* W4VN5 (I4/m), at 1.5 GPa: BLYP (remark: doubtful) DOS within ~0.2 eV of EF 0.526 states/eV per atom, highest spin moment of any atom 1.858 μ_B
* Ni4Pd2PtFe (P4mm): LDA DOS within ~0.2 eV of EF 1.325 states/eV per atom, spin polarization P close to the Fermi level -49.81 %, highest spin moment of any atom 2.905 μ_B
* InGaPSb (R3m): PBE DOS within ~0.2 eV of EF 0.153 states/eV per atom, average electron speed at the Fermi level 3.627 10⁵ m/s
* hcp Lu: r2SCAN DOS within ~0.2 eV of EF 1.666 states/eV per atom, average electron speed at the Fermi level 2.984 10⁵ m/s
* Ti2GeSi3 (C2): vdW-DF-cx DOS within ~0.2 eV of EF 0.361 states/eV per atom
* RhPb2 (I4/mcm): LDA DOS within ~0.2 eV of EF 0.555 states/eV per atom
* ordered Ta0.5Nb0.5Co3 (P-6m2), uniaxially strained by +2.4% along [0001], zero transverse strain: PW91 DOS within ~0.2 eV of EF 0.952 states/eV per atom
* HfSiSe (P4/nmm), using the HfSiS cell parameters: revPBE DOS within ~0.2 eV of EF 0.153 states/eV per atom
* Cu2SeTe, sheet: PBE DOS within ~0.2 eV of EF 0.502 states/eV per atom
* ReWSe3Te (P3m1): SCAN DOS within ~0.2 eV of EF 0.525 states/eV per atom
* MoPtSi (F-43m): r2SCAN DOS within ~0.2 eV of EF 1.253 states/eV per atom, average electron speed at the Fermi level 2.407 10⁵ m/s
* RuPtPdNi (Pmmm): PBE DOS within ~0.2 eV of EF 1.514 states/eV per atom
* L10 ZnNi (P4/mmm): PBEsol DOS within ~0.2 eV of EF 0.313 states/eV per atom, average electron speed at the Fermi level 7.025 10⁵ m/s
* SnReNi2 (Fm-3m), using the Ni2MnSn cell parameters: WC DOS within ~0.2 eV of EF 1.154 states/eV per atom, average electron speed at the Fermi level 2.178 10⁵ m/s, spin polarization P close to the Fermi level -13.32 %, highest spin moment of any atom 0.620 μ_B
* Si2CGe (Pmn2_1), (001) biaxial strain, ε = -1.5%: GFN1-xTB (tight binding) DOS within ~0.2 eV of EF 0.074 states/eV per atom, strain energy Es 4.298 meV per atom, mean in-plane normal stress in the tension-positive convention -2.847 GPa
* ordered Hf0.25Ti0.75Si (Pm), (001) biaxial strain, ε = -3%: LDA DOS within ~0.2 eV of EF 0.299 states/eV per atom, strain energy Es 25.94 meV per atom, mean in-plane normal stress in the tension-positive convention -9.466 GPa
* MoHfTi2C4 (C2/m), -1.2% uniaxial deformation along [010]: LDA DOS within ~0.2 eV of EF 0.341 states/eV per atom, strain energy Es 2.349 meV per atom, applied uniaxial stress (σ > 0 for tension) -5.980 GPa
* CrNbCN (P3m1), (11-20) biaxial strain, ε = +1%: WC DOS within ~0.2 eV of EF 0.220 states/eV per atom
* Ta2Nb2VN5 (C2/m): optB88-vdW DOS within ~0.2 eV of EF 0.470 states/eV per atom
* ReMoS4 (R3m): PBE+D3(BJ) DOS within ~0.2 eV of EF 0.637 states/eV per atom
* Sn3Ge5 (Cm), +4.5% shear strain between [010] and [100]: LAK DOS within ~0.2 eV of EF 0.086 states/eV per atom
* InSc2PAs2 (P-6m2), using the Sc2GaPAs2 cell parameters: PBE DOS within ~0.2 eV of EF 0.298 states/eV per atom
* L10 NiFe (P4/mmm), -1% uniaxial deformation along [110]: PBEsol DOS within ~0.2 eV of EF 0.628 states/eV per atom, average electron speed at the Fermi level 4.534 10⁵ m/s, spin polarization P close to the Fermi level -26.15 %, highest spin moment of any atom 2.517 μ_B, strain energy Es 0.419 meV per atom, applied uniaxial stress (σ > 0 for tension) -1.302 GPa; vs experimental value: unstrained NiFe (alloy, Fm-3m): ordered moment = 2.6 μB (for Fe, neutron diffuse scattering)
* ReWS2Se2 (P3m1), at 3 GPa: rev-vdW-DF2 DOS within ~0.2 eV of EF 0.435 states/eV per atom
* GaIn2Sb3 (P3m1), (0001) biaxial strain, ε = +2%: PBEsol (remark: doubtful) DOS within ~0.2 eV of EF 0.044 states/eV per atom
* Ru3Si (Fm-3m): r2SCAN DOS within ~0.2 eV of EF 0.921 states/eV per atom, average electron speed at the Fermi level 2.805 10⁵ m/s, spin polarization P close to the Fermi level 28.02 %, highest spin moment of any atom 1.633 μ_B
* Ge3Sn (P21/m): optB88-vdW DOS within ~0.2 eV of EF 0.133 states/eV per atom
* Cu3NiPt2 (P-3m1): PBEsol DOS within ~0.2 eV of EF 0.840 states/eV per atom, spin polarization P close to the Fermi level -49.74 %, highest spin moment of any atom 0.737 μ_B
* TaMo2CrN4 (P3m1), at 9 GPa: r2SCAN (remark: doubtful) DOS within ~0.2 eV of EF 0.382 states/eV per atom
* TiNbN2 (P4/mmm), using the HfTiN2 cell parameters: r2SCAN DOS within ~0.2 eV of EF 0.492 states/eV per atom, average electron speed at the Fermi level 7.484 10⁵ m/s, polycrystalline shear modulus in the Voigt-Reuss-Hill approximation 151.7 GPa, polycrystalline Young's modulus (Hill) 384.1 GPa, second-order elastic constant C11 466.8 GPa, second-order elastic constant C12 220.5 GPa
* Ga2AsBi (P-4m2), at 2 GPa: r2SCAN DOS within ~0.2 eV of EF 0.366 states/eV per atom, average electron speed at the Fermi level 10.66 10⁵ m/s
* RhCoAs (P-62m): PBEsol DOS within ~0.2 eV of EF 1.210 states/eV per atom, spin polarization P close to the Fermi level -86.49 %, highest spin moment of any atom 1.097 μ_B